Computed values

formula & space group & case & functional & remark & result & measured \\
\hline
Cd$_{2}$Cs$_{2}$OSe$_{2}$ & C2/m, monoclinic & - & HSE06 hybrid DFT & - & shortest nearest-neighbor distance 2.117 Å & - \\
AsN$_{2}$S$_{2}$Y$_{6}$ & C2/m, monoclinic & (110)-oriented surface, slab thickness = 10.6 Å & DFT-LDA & - & work function Φ 2.98 eV & - \\
(100) orthorhombic YbCeSe$_3$ surface & Cmcm, No. 63 & 4.0 Å film & PET-OMat-S (machine-learned potential) & - & specific surface energy 0.43 J/m2 & - \\
antiperovskite NSbSr$_{3}$ & - & - & DFT-LDA & doubtful: the gap is so narrow that the bands may be crossed or inverted & calculated energy band gap 0.04 eV & band gap = 1.15 eV (powder, diffuse reflectance) \\
Al6Ge5 & R-3c & Au substituting for Ge (6-fold site), 1 in 20 & r2SCAN+rVV10+SOC & doubtful: it includes the strain energy of another functional's geometry & substitution energy E$_{sub}$ -0.17 eV & - \\
Se$_{6}$TeTi$_{2}$ & - & sheet & r2SCAN+D3(BJ) & - & EA 5.22 eV & - \\
C$_{5}$Hf$_{4}$Nb & R$\bar{3}$m, rhombohedral & - & r2SCAN meta-GGA & - & a-axis length 3.256 Å; unit-cell edge length c 39.91 Å & - \\
Ca$_{3}$Cu$_{2}$Ga$_{9}$ & C2/m, monoclinic & V$_{Ga}^{0}$ defect (8-fold site), calculated in a cell of 28 atoms & r2SCAN meta-GGA & - & mean density of states in a window of roughly ±0.4 eV centred on E$_{F}$ 0.291 states/eV per atom & - \\
Ga$_{8}$Sr$_{3}$ & P$\bar{1}$, triclinic & V$_{Sr}^{0}$ defect (14-fold site), calculated in a cell of 44 atoms & r2SCAN+SOC & - & mean density of states in a window of roughly ±0.4 eV centred on E$_{F}$ 0.376 states/eV per atom & - \\
Al$_{3}$In$_{3}$N$_{8}$Y$_{2}$ & P$\bar{4}$, tetragonal & V$_{In}^{0}$ defect (site 1 of 2), calculated in a cell of 32 atoms & DD-r2SCANH & - & calculated largest energy gap near the Fermi level 2.000 eV; calculated energy gap between occupied and unoccupied states 2.000 eV; total spin magnetic moment of the cell 1 μB; largest atomic spin magnetic moment 0.364 μB & - \\
LaNi$_{3}$Pt$_{2}$ & P6/mmm, hexagonal & - & HSE06 hybrid DFT & doubtful: the run may have ended in a false, metastable or unconverged electronic or spin state & total magnetic moment per atom 0.40 μ_B/atom & - \\
AuBa$_{2}$P & R3m, rhombohedral & - & DFT (PBEsol) & - & average volume per atom 34.8 Å³ per atom & - \\
CrMnO$_{6}$Ti & P312, trigonal & - & MS2 & not the ground state & largest atomic spin magnetic moment 2.633 μB & - \\
N$_{4}$Sc$_{5}$ & R$\bar{3}$m, rhombohedral & V$_{Sc}^{0}$ defect (site 1 of 3), calculated in a cell of 36 atoms & r2SCAN meta-GGA & - & average displacement of first-nearest-neighbor atoms away from the defect site 0.126 Å; max. displacement of host atoms 0.128 Å & - \\
SrTe$_{3}$ & P$\bar{4}$2$_{1}$m, tetragonal & - & B3LYP & - & strong-absorption edge at α = 10 × 10⁴ cm⁻¹ 2.381 eV; R at 589 nm 38.19 %; 589 nm refractive index 4.222; absorption index k at 589 nm 0.230; 193 nm refractive index 1.567; absorption index k at 193 nm 1.987 & - \\
Ag$_{8}$MgSn$_{2}$ & C2/m, monoclinic & (110)-oriented surface, slab thickness = 7.9 Å & DFT (PBEsol) & - & mean density of states in a window of roughly ±0.2 eV centred on E$_{F}$ 0.446 states/eV per atom & - \\
Mg3SSe2 & Immm & (100) surface, 9.5 Å film & r2SCAN+D4 & - & specific surface energy 1.03 J/m2 & - \\
BaGeZn & Cmcm, orthorhombic & - & r2SCAN meta-GGA & - & average volume per atom 27.6 Å³ per atom & BaGeZn (P63/mmc): volume = 27.68 Å³/atom (diffraction) \\
La2AgGa2 & C2/m & neutral La-on-Ag antisite, 30-atom cell & r2SCAN meta-GGA & - & average displacement of first-nearest-neighbor atoms away from the defect site 0.145 Å; max. displacement of host atoms 0.325 Å & - \\
B$_{2}$Ga$_{2}$O$_{7}$Sr & R32, rhombohedral & Ge$_{B}$ defect, 1/8 substitution & r2SCAN meta-GGA & doubtful & calculated largest energy gap near the Fermi level 1.735 eV & - \\
PdRh$_{4}$ & Immm, orthorhombic & (001)-oriented surface, slab thickness = 20.2 Å & r2SCAN meta-GGA & - & mean nearest-neighbour distance 2.632 Å; vertical distance between the film's topmost and bottommost nuclei 18.71 Å; shortest nearest-neighbor distance 2.585 Å & - \\
CeCuOTe & P4/nmm, tetragonal & (100)-oriented surface, slab thickness = 8.1 Å & SevenNet-l3i5 (machine-learned potential) & - & specific surface energy 0.44 J/m2 & - \\
MnGa2S2Se2 & P1 & In substituting for Ga (site 2 of 2), 1 in 10 & DFT-LDA & - & calculated largest energy gap near the Fermi level 0.912 eV; calculated energy gap between occupied and unoccupied states 0.912 eV & - \\
Mn2Pd9Al & P4/mmm & neutral Pd vacancy (site 1 of 4), 48-atom cell, from the pure elements & r2SCAN meta-GGA & - & ΔE$_{f}$ 1.14 eV & - \\